First-principles data

Hf4Mn (space group Ibam) (+1% biaxial strain in the (001) plane) was studied in r2SCAN, where its near-Fermi-level density of states (DOS, window half-width ≈ 0.2 eV) equals 1.015 states/eV per atom, its DOS spin polarization near EF equals -2.10 % and its maximum spin magnetic moment on a single atom equals 1.904 μ_B.

CsLiSe (space group Cmcm) was studied in PET-MAD-S 1.6+D3(BJ) (machine-learned potential) (remark: without LO-TO splitting), where its top zone-centre optical mode equals 629 cm^-1.

Within HSE06, Sr2AuP (space group R3m) (on the lattice of Ba2AuP) is found to have an avg. NN distance rNN of 3.222 Å and a mean Sr-site bond distance (CN = 6) of 3.373 Å.

Rb2AuBi (space group Cmcm, no. 63) was studied in r2SCAN, where its electron effective mass equals 0.23 m0.

Within r2SCAN+D3(BJ), Sb4Te3 (space group R-3m, no. 166) (+2.4% strain applied along the [0001] axis) is found to have a unit cell dimension a of 4.279 Å, a unit-cell edge length c of 86.09 Å, a density of 6.349 g/cm3, an avg. NN distance rNN of 2.998 Å, a smallest first-neighbour distance of antimony of 2.910 Å and a distance from Sb to its farthest first-shell neighbor of 3.173 Å. As measured, unstrained Sb4Te3 (R-3m) has a = 4.275, c = 83.564 Å (293 K, diffraction).

Within BEEF-vdW, Pt3AuBi8 (space group R-3, no. 148) (remark: doubtful: it includes the strain energy of another functional's geometry) is found to have a heat of formation of -0.12 eV per atom.

Within WC, Ag3TlTiS4 (space group P-43m, no. 215) is found to have a computed energy band gap of 1.38 eV.

ScCu5Sb (space group P4/mmm, no. 123) was studied in PET-MAD-S 1.6 (machine-learned potential), where its lowest zone-centre optic mode frequency (negative when imaginary) equals 73.33 cm^-1.

Within r2SCAN+D4, C6F8O4 (space group P-1, no. 2) (pressure: 3 GPa) (remark: doubtful) is found to have an electron effective mass of 4.85 m0.

Within optPBE-vdW, C6H6Se6 (space group P2_1/c, no. 14) (remark: doubtful: it includes the strain energy of another functional's geometry) is found to have a heat of formation of 0.21 eV per atom.

BaSrZr2O6 (space group Imm2, no. 44) was studied in PBEsol (remark: doubtful), where its reciprocal of the direction-averaged inverse hole effective mass equals 2.433 m0.

Within PBEsol, ZrAl2N (space group Cmmm) is found to have a compression modulus of 148 GPa.

Hf2Zr2N3 (space group R3m) (+1.6% uniaxial strain along [0001]) was studied in PBEsol, where its near-Fermi-level density of states (DOS, window half-width ≈ 0.2 eV) equals 0.627 states/eV per atom, its energy relative to the unstrained structure equals 3.221 meV atom⁻¹ and its uniaxial normal stress (compression negative) equals 5.124 GPa.

Ti3Ni4 (space group I4/mmm) was studied in HSE06, where its atomic volume equals 13.0 Å^3/atom. In the lab, Ti3Ni4 (R-3) shows a volume of 13.03 Å³/atom (293 K, diffraction).

Within PBEsol, Co3Ag7 (space group C2/m) (on the lattice of Co3Pt7) is found to have a computed energy band gap of 0.00 eV.

Within r2SCAN, Ca3YTe4 (space group Cmmm) is found to have a Debye temperature from elastic constants of 256.8 K.

In2Al2P3Sb (space group R3m, no. 160) was studied in LDA, where its near-Fermi-level density of states (DOS, window half-width ≈ 0.2 eV) equals 0.080 states/eV per atom.

Ta6Co5Cu (space group Immm) was studied in PBEsol, where its density equals 14.07 g/cm3, its avg. NN distance rNN equals 2.632 Å, its unit cell dimension a equals 4.313 Å, its b lattice parameter equals 6.095 Å, its unit-cell edge length c equals 12.96 Å and its mean distance between the Ta site and its first-shell neighbors equals 2.724 Å.

CrAl2 (space group Pnma, no. 62) (ferromagnetic) was studied in LDA, where its total magnetic moment per atom equals 0.49 μB/atom.

Ba2AlO4 (space group I4/mmm, no. 139) (in the unit cell of Ba2InO4) was studied in PBEsol, where its near-Fermi-level density of states (DOS, window half-width ≈ 0.2 eV) equals 0.961 states/eV per atom.

Within PBEsol, FeNbF6 (space group Fm-3m, no. 225) (spins antiparallel between neighbouring (111) planes) is found to have an atomic volume of 16.0 Å^3/atom. As measured, FeNbF6 (R-3) has a volume of 14.85 Å³/atom (diffraction).

MgZn3O4 (space group Pmc2_1, no. 26) (shear strain of +3% between the [010] and [001] directions) was studied in r2SCAN, where its avg. NN distance rNN equals 1.968 Å, its smallest first-neighbour distance of oxygen equals 1.956 Å and its distance from O to its farthest first-shell neighbor equals 1.989 Å.

Within LDA, CsY2Br7 (space group Cmmm, no. 65) is found to have a heat of formation of -2.21 eV per atom.

Within vdW-DF-cx, V3B2 (space group P4/mbm, no. 127) (+1.6% equibiaxial strain in (001), other strain components zero) is found to have a near-Fermi-level density of states (DOS, window half-width ≈ 0.2 eV) of 0.404 states/eV per atom.